{"formula": "orthorhombic lead mercury zinc selenide (Pb2HgZnSe4)", "sg": "Pmmm, no. 47", "xc": "DFT (PBEsol)", "theoretical band gap [eV]": 0.0}
{"formula": "Zn4SiGe3O12", "sg": "Cm", "case": "+1% biaxial strain in the (010) plane", "xc": "GW (G0W0 from PBEsol)", "theoretical smallest direct gap [eV]": 5.235}
{"formula": "trigonal thallium telluride (Tl2Te)", "sg": "P-3m1, no. 164", "case": "(0001) in-plane biaxial strain of +1.5%", "xc": "DFT (r2SCAN)", "volume [Å³/atom]": 37, "observed": "unstrained Tl2Te (C2/c): volume = 32.68 Å³/atom (293 K, diffraction)"}
{"formula": "hexagonal La2O2S", "sg": "P-3m1", "case": "-2% uniaxial strain along [1-100]", "xc": "DFT (r2SCAN)", "lattice constant a [Å]": 4.001, "lattice constant c [Å]": 6.995, "density [g/cm³]": 5.777, "mean distance to the nearest neighbour [Å]": 2.524, "shortest distance from La to its first shell of neighbours [Å]": 2.399, "longest distance from La to its first shell of neighbours [Å]": 2.428, "observed": "La2O2S (A-type rare earth oxide, P-3m1): a = 4.051, c = 6.943 Å; unstrained La2O2S (hexagonal, P-3m1): density = 5.75 g/cm³"}
{"formula": "trigonal Hg4Cd2S3Se3", "sg": "P3m1, no. 156", "xc": "DFT (r2SCAN)", "elastic constant C44 [GPa]": 12.16, "Poisson's ratio (Hill average)": 0.377, "longitudinal speed of sound in a polycrystal [km/s]": 3.283, "transverse speed of sound in a polycrystal [km/s]": 1.458, "elastic Debye temperature [K]": 162.0}
{"formula": "trigonal Ga4P2AsSb", "sg": "P3m1, no. 156", "case": "+3% biaxial strain parallel to (0001), zero out-of-plane strain", "xc": "N12", "energy relative to the unstrained cell [meV/atom]": 19.80, "mean in-plane stress, positive in tension [GPa]": 4.603}
{"formula": "trigonal Zn2SnGeW2O12", "sg": "P-3, no. 147", "xc": "M11", "theoretical smallest direct gap [eV]": 9.537}
{"formula": "monoclinic C2H4N4", "sg": "P21/c, no. 14", "xc": "r2SCAN+D3(BJ)", "remark": "doubtful", "lattice constant a [Å]": 3.660, "observed": "a = 3.787, b = 12.409, c = 9.118 Å (single crystal, 200 K, single-crystal X-ray diffraction, on the paper's own axes)"}
{"formula": "tetragonal vanadium selenide (V2Se)", "sg": "P4/nmm, no. 129", "xc": "HSEsol", "theoretical band gap [eV]": 0.0}
{"formula": "tetragonal MnZnAsO", "sg": "P4/nmm, no. 129", "case": "parallel spins", "xc": "DFT (r2SCAN)", "theoretical band gap [eV]": 0.0}
{"formula": "tetragonal TaMn2Ga intermetallic", "sg": "P4/mmm, no. 123", "xc": "DFT (PBEsol)", "remark": "without LO-TO splitting", "top optical phonon [cm-1]": 289}
{"formula": "trigonal CrBaPO6", "sg": "P312, no. 149", "xc": "SCAN", "net moment [μB/atom]": 0.1}
{"formula": "D022-type AlNi3", "xc": "DFT (PBEsol)", "longitudinal speed of sound in a polycrystal [km/s]": 6.280, "transverse speed of sound in a polycrystal [km/s]": 3.142, "elastic Debye temperature [K]": 472.6, "observed": "AlNi3 (Pm-3m): Debye temperature = 462 K (from elastic constants, from measured elastic constants)"}
{"formula": "tetragonal barium zirconium nitride (Ba2Zr2N5)", "sg": "P4/mmm, no. 123", "xc": "DFT (r2SCAN)", "density of states within about 0.2 eV of the Fermi level [states/eV per atom]": 0.621}
{"formula": "WGeSi2O8", "sg": "P3", "xc": "DFT (r2SCAN)", "energy of formation [eV/atom]": -2.1}
{"formula": "monoclinic hafnium zirconium oxide (HfZrO4)", "sg": "Pm, no. 6", "xc": "DFT (LDA)", "remark": "doubtful", "hole mass (harmonic mean over directions) [m_e]": 2.016}
{"formula": "monoclinic Al2Se3S2", "sg": "Cm, no. 8", "case": "uniaxial [010] strain of +1%", "xc": "MGGAC", "remark": "doubtful", "hole mass (harmonic mean over directions) [m_e]": 1.413}
{"formula": "Ti4CrMoPt2", "sg": "P4/mmm", "case": "on the lattice of Ti4CrMoCo2", "xc": "DFT (r2SCAN)", "remark": "doubtful: the cells may be in different spin or electronic states, so their differences needn't come from the stated change", "elastic constant C33 [GPa]": 375.2, "elastic constant C44 [GPa]": 57.49}
{"formula": "hexagonal radium iridium palladium selenide (RaIrPdSe6)", "sg": "P-6m2, no. 187", "xc": "rMS-RPBEl", "remark": "doubtful: the cell's symmetry or starting geometry may have kept it from a lower structure", "volume [Å³/atom]": 28}
{"formula": "orthorhombic Mn2Fe5Pt intermetallic", "sg": "Imm2, no. 44", "xc": "DFT (r2SCAN)", "remark": "not the ground state", "net moment [μB/atom]": 2.8}
{"formula": "cubic calcium manganese fluoride (CaMnF6)", "sg": "Fm-3m, no. 225", "xc": "SevenNet-0 (machine-learned potential)", "lowest optical phonon at the zone centre (negative if imaginary) [cm⁻¹]": -32.97}
{"formula": "rhombohedral Sc2AsTe", "sg": "R-3m, no. 166", "xc": "DFT (r2SCAN)", "density of states within about 0.2 eV of the Fermi level [states/eV per atom]": 0.466, "mean Fermi velocity [10⁵ m/s]": 4.663}
{"formula": "tetragonal Co2Pt2PdNi intermetallic", "sg": "P4mm, no. 99", "case": "(001) in-plane biaxial strain of +1.5%", "xc": "MACE-MPA-0 (machine-learned potential)", "energy relative to the unstrained cell [meV/atom]": 4.106, "mean in-plane stress, positive in tension [GPa]": 3.222}
{"formula": "rhombohedral Hg2SSe", "sg": "R3m, no. 160", "case": "R3m configuration, 38% heteroatomic pairs", "xc": "DFT (r2SCAN)", "volume [Å³/atom]": 28}
{"formula": "monoclinic Be2F3I", "sg": "Cm, no. 8", "xc": "r2SCAN+D3(BJ)", "volume [Å³/atom]": 19}
{"formula": "tetragonal yttrium nickel silicide (Y2Ni5Si2)", "sg": "P4/mmm, no. 123", "xc": "DFT (r2SCAN)", "elastic constant C33 [GPa]": 178.0, "elastic constant C44 [GPa]": 68.88, "Poisson's ratio (Hill average)": 0.328, "longitudinal speed of sound in a polycrystal [km/s]": 5.512, "transverse speed of sound in a polycrystal [km/s]": 2.788, "elastic Debye temperature [K]": 381.4}
{"formula": "orthorhombic Mo2IrAg2Pt3 intermetallic", "sg": "Pmm2, no. 25", "case": "uniaxial [001] strain of -2%", "xc": "DFT (r2SCAN)", "density of states within about 0.2 eV of the Fermi level [states/eV per atom]": 0.876, "energy relative to the unstrained cell [meV/atom]": 4.687, "uniaxial stress, positive in tension [GPa]": -5.091}
{"formula": "triclinic SnGa2Si3O11", "sg": "P1, no. 1", "case": "cell parameters taken from Al2SnSi3O11", "xc": "rev-vdW-DF2", "remark": "doubtful", "hole mass (harmonic mean over directions) [m_e]": 7.076}
{"formula": "tetragonal tantalum cobalt nickel silicide (Ta2Co3NiSi4)", "sg": "P-4m2, no. 115", "case": "cell parameters taken from Hf2Co3NiSi4", "xc": "hybrid DFT (HSE06)", "density of states within about 0.2 eV of the Fermi level [states/eV per atom]": 0.209, "spin polarisation near the Fermi level [%]": 2.75, "largest spin moment on one atom [μB]": 1.448}
{"formula": "orthorhombic Ga3InPAs3", "sg": "Pmm2, no. 25", "xc": "hybrid DFT (HSE06)", "theoretical band gap [eV]": 1.2}
{"formula": "rhombohedral Hf3Ru4Zn intermetallic", "sg": "R-3m, no. 166", "case": "(0001) in-plane biaxial strain of +2%", "xc": "DFT (r2SCAN)", "lattice constant a [Å]": 4.593, "lattice constant c [Å]": 21.45, "density [g/cm³]": 12.78, "mean distance to the nearest neighbour [Å]": 2.637, "shortest distance from Ru to its first shell of neighbours [Å]": 2.615, "longest distance from Ru to its first shell of neighbours [Å]": 3.209}
{"formula": "monoclinic sodium tin chloride (NaSnCl3)", "sg": "Pm, no. 6", "case": "cell parameters taken from CuSnCl3", "xc": "hybrid DFT (HSE06)", "mean distance to the nearest neighbour [Å]": 2.584, "mean distance from the Na site to its 4 nearest neighbours [Å]": 2.600}